First-principles data

We ran PET-OMat-S (machine-learned potential) on InScO3 (P63/mmc) (remark: without LO-TO splitting) and found that its highest-frequency Γ mode without LO–TO splitting is 620 1/cm.
We ran r2SCAN+D4 on delta-MgB2H8 (under biaxial strain of +0.5% in the (100) plane) and found that its computed Eg^dir is 5.811 eV.
When manganese iodide (MnI2) (C2/m) is calculated with rev-vdW-DF2, the length of lattice vector a is 7.113 Å, the lattice parameter b is 4.085 Å, the cell parameter along the c axis is 6.744 Å, the density ρ is 5.233 g/cm^3, the average nearest-neighbor distance is 2.876 Å and the conventional-cell β is 90.20 degrees. As measured, MnI2 (CdI2 type, P-3m1) has a density of 5.01 g/cm³ (from X-ray lattice parameters, X-ray diffraction).
We ran r2SCAN meta-GGA on ordered Sn0.25Si0.75C (P-43m) and found that its atomic volume is 11.6 Å3/atom.
When cubic double perovskite Ba2BiTaO6 (uniaxial strain ε = -0.75% along [001]) is calculated with DFT (PBE), the lowest zone-centre optic mode frequency (negative when imaginary) is -138.4 1/cm.
When zinc gallium indium oxide (Zn2GaIn3O8) (R-3m) is calculated with WC, the computed Eg^dir is 1.368 eV.
We ran PET-OMat-S (machine-learned potential) on Pt3PdGeSi3 (Pm) and found that its E_f is -0.59 eV/atom.
We ran PBE+D3(BJ) on Ga3AlN3P (P3m1) and found that its DOS within ~0.2 eV of EF is 0.059 states/eV per atom.
When ordered CdTe0.75Se0.25 (P-43m) (under biaxial strain of +0.5% in the (111) plane) is calculated with HSE06 hybrid DFT, the computed E_gap is 1.00 eV.
When tantalum niobium oxide (TaNbO5) (P2/m) (under biaxial strain of -0.5% in the (100) plane) is calculated with DFT (PBEsol), the computed E_gap is 2.70 eV.
When a two-dimensional crystal of BiNbS2Se2 (in-plane strain: +1.5%, biaxial) is calculated with revPBE (remark: doubtful), the ionization potential is 5.80 eV.
When lead tin sulfide (PbSnS3) (R3m) is calculated with DFT-LDA, the DOS within ~0.2 eV of EF is 0.164 states/eV per atom, the G_VRH is 18.69 GPa, the Hill-averaged Young's modulus is 49.32 GPa, the C11 is 99.66 GPa, the C12 is 41.45 GPa and the C13 is 36.06 GPa.
We ran DFT (PBE) on ordered Sc0.5In0.5N (R-3m) and found that its atomic volume is 12.3 Å3/atom.
When beryllium zinc sulfide (BeZnS2) (R3m) is calculated with DFT (PBEsol), the atomic volume is 16.7 Å3/atom.
We ran DFT (PBEsol) on MnN2O6 (Pa-3) (uniaxial strain ε = -1% along [111]) and found that its magnetic moment is 0.56 μB per atom.
We ran r2SCAN meta-GGA on SrAl4 (I4/mmm) (+0.8% biaxial strain in the (100) plane) and found that its DOS within ~0.2 eV of EF is 0.238 states/eV per atom, its strain energy Es is 0.941 meV/atom and its mean biaxial stress (tension positive) is 0.866 GPa.
We ran MACE-MPA-0 (machine-learned potential) on NbSiO4 (P2) and found that its E_f is -2.60 eV/atom.
We ran PET-MAD-S 1.6 (machine-learned potential) on Ga3Al3Sb3Bi2As (Cm) and found that its atomic volume is 28.9 Å3/atom.
We ran PBEsol0 on ordered CdS0.5Se0.5 (P3m1) (lattice parameters set to Hg2SSe values) and found that its computed E_gap is 2.03 eV.
We ran r2SCAN meta-GGA on ordered Sn0.1Si0.4Ge0.5 (I-4) and found that its E_f is 0.03 eV/atom.
We ran r2SCAN meta-GGA on magnesium chromium molybdenum oxide (Mg2CrMoO8) (I-4m2) (remark: doubtful) and found that its hole eff. mass (directional harmonic avg.) is 7.690 m₀.
We ran PBE+U on potassium strontium manganese oxide (KSrMnO3) (Cmce) and found that its E_f is -2.25 eV/atom.
We ran DFT-LDA on A15 V3Pb and found that its atomic volume is 14.8 Å3/atom. Experimentally, V3Pb (Pm-3n) has a volume of 15.04 Å³/atom (diffraction).
When ordered Mg0.75Zn0.25Te (Cmmm) (uniaxial strain ε = -1.5% along [001]) is calculated with HSE06@PBE, the computed E_gap is 0.61 eV.
When Ca3Ag3P2As (P-6) (-3% uniaxial strain along [1-100]) is calculated with DFT (PBEsol), the length of lattice vector a is 6.844 Å, the cell parameter along the c axis is 4.210 Å, the density ρ is 5.545 g/cm^3, the average nearest-neighbor distance is 2.701 Å, the shortest bond length from Ag to its first coordination sphere is 2.573 Å and the longest Ag bond length in the first coordination shell is 3.337 Å.
We ran DFT-LDA on SbVSe4 (P-6m2) (spins alternating (10-10) planes) and found that its DOS within ~0.4 eV of EF is 0.689 states/eV per atom, its largest local magnetic moment (spin contribution) is 0.000 Bohr magnetons and its energy relative to the solution obtained from ferromagnetic initial spins is 32.96 meV per V atom.
We ran r2SCAN meta-GGA on CaIrO3 (Cmcm) (remark: doubtful) and found that its N(EF) is 0.293 states/eV per atom and its largest local magnetic moment (spin contribution) is 0.431 Bohr magnetons.
When HfZrSi3Ge (Cm) is calculated with revTPSS, the DOS within ~0.4 eV of EF is 0.304 states/eV per atom.
We ran PET-OMat-S (machine-learned potential) on lithium lanthanum vanadium arsenide (LiLaVAs2) (Pmmm) (under biaxial strain of +2.4% in the (100) plane) and found that its strain energy Es is 7.838 meV/atom and its mean biaxial stress (tension positive) is 2.558 GPa.
We ran DFT (PBEsol) on strontium platinum antimonide (SrPtSb) (P-6m2) (+1.5% biaxial strain in (0001), no Poisson relaxation) and found that its DOS within ~0.2 eV of EF is 0.484 states/eV per atom, its mean Fermi velocity ⟨vF⟩ is 6.103 10⁵ m/s, its strain energy Es is 8.433 meV/atom and its mean biaxial stress (tension positive) is 3.321 GPa.
When iron selenide (FeSe) (R-3m) is calculated with r2SCAN meta-GGA, the DOS within ~0.4 eV of EF is 0.655 states/eV per atom and the largest local magnetic moment (spin contribution) is 3.089 Bohr magnetons.
We ran DFT (PBEsol) on Mg2SiO4 (P-3m1) (-1% uniaxial strain along [0001]) and found that its length of lattice vector a is 5.963 Å, its cell parameter along the c axis is 4.743 Å, its density ρ is 3.200 g/cm^3, its average nearest-neighbor distance is 1.770 Å, its shortest bond length from Si to its first coordination sphere is 1.618 Å and its longest Si bond length in the first coordination shell is 1.662 Å. Experiment gives unstrained Mg2SiO4 (forsterite, Pnma) a density of 3.21 g/cm³ (given as specific gravity).